First-principles data

formula & space group & system & measured & theory & remark & result \\
\hline
NbSe$_2$F & P4/mmm, No. 123 & - & - & SevenNet-l3i5 (machine-learned potential) & - & volume 26.4 A^3/atom \\
hcp Cu & - & (0001) in-plane biaxial strain of +1% & - & EAM (force field) & - & lowest zone-centre optic mode frequency (negative when imaginary) 115.5 cm-1 \\
Ag1 Ce2 Co1 In1 & Pmc21 & +1% biaxial strain parallel to (100) & - & MACE-MPA-0 (machine-learned potential) & - & volume 23.1 A^3/atom \\
KYAg$_8$ & C2/m, No. 12 & (001) in-plane biaxial strain of -1.5% & - & DFT-PBE & - & longest Y bond length in the first coordination shell 3.969 angstrom; out-of-plane strain ε$_⊥$ for the (001) orientation 3.321 % \\
ReMoSe4 & - & sheet & - & DFT-PBE & - & E$_{vac}$ − E$_F$ 4.21 eV \\
InGaAlSb$_3$ & P3m1, No. 156 & - & - & DFT-PBEsol & without LO-TO splitting & highest optical phonon frequency at Γ 314 cm-1 \\
FeNiB & Ima2, No. 46 & - & - & DFT-r2SCAN & - & DOS within ~0.2 eV of E$_F$ 0.531 states/eV per atom; spin polarisation near the Fermi level -59.27 %; maximum site-projected spin moment 2.437 μ_B \\
Sn$_2$PtSSe$_5$ & - & isolated sheet, +4.5% in-plane biaxial strain & - & DFT (LDA) & doubtful & electron affinity χ 5.16 eV \\
w-BN & P6$_3$mc, No. 186 & - & BN (cubic): electronic permittivity = 4.5 (polycrystal, 298 K, hot-pressed compact of crystallites, infrared reflectivity oscillator analysis); BN (hexagonal layered (hBN), P63/mmc): size of the birefringence = 0.9 (single crystal, at 250 nm, optically negative, imaging spectroscopic ellipsometry); BN (zinc blende, F-43m): refractive index = 2.1 (300 K, infrared) & PW91 & - & lowest zone-centre optic mode frequency (negative when imaginary) 473.7 cm-1; mean clamped-ion dielectric constant 4.601; direction-averaged n(0) 2.145; Δn (n$_e$ − n$_o$) 0.037 \\
SnSi$_3$O$_8$ & P2/m, No. 10 & Pm-ordered & - & SevenNet-0+D3(BJ) (machine-learned potential) & - & relative energy vs. P2/m ordering 0.000 meV atom⁻¹ \\
MnPtNi2 & R-3m & - & - & DFT (LDA) & not the ground state & DOS within ~0.2 eV of E$_F$ 1.613 states/eV per atom; mean Fermi velocity ⟨v$_F$⟩ 2.428 10⁵ m/s; spin polarisation near the Fermi level 10.96 %; maximum site-projected spin moment 1.694 μ_B \\
rock-salt HfN & Fm$\bar{3}$m, No. 225 & - & C44 = 150 GPa (rock salt), Poisson's ratio = 0.28 (sound velocity), Debye temperature = 421 K (B1, calorimetric, computed per mole of metal atoms only, low-temperature specific heat) & DFT-PBE & - & elastic tensor component C$_{44}$ 123.9 GPa; polycrystalline Poisson's ratio ν (Hill average) 0.252; v$_L$ (polycrystal) 5.924 km/s; speed of sound (shear waves, polycrystal) 3.410 km/s; Debye temperature from elastic constants 498.4 K \\
Sn$_2$ZnO$_3$ & Cmme, No. 67 & - & - & rev-vdW-DF2 & - & volume 18.1 A^3/atom \\
CuPt-ordered In$_2$AsSb & - & - & - & DFT-PBE & doubtful & DOS within ~0.2 eV of E$_F$ 0.030 states/eV per atom \\
Cu$_3$Au$_3$Sn$_2$ & P$\bar{6}$m2, No. 187 & - & - & MACE-MPA-0 (machine-learned potential) & - & volume 17.5 A^3/atom \\
TiSnS2Se2 & P3m1 & - & - & vdW-DF2 & - & DOS within ~0.2 eV of E$_F$ 0.095 states/eV per atom \\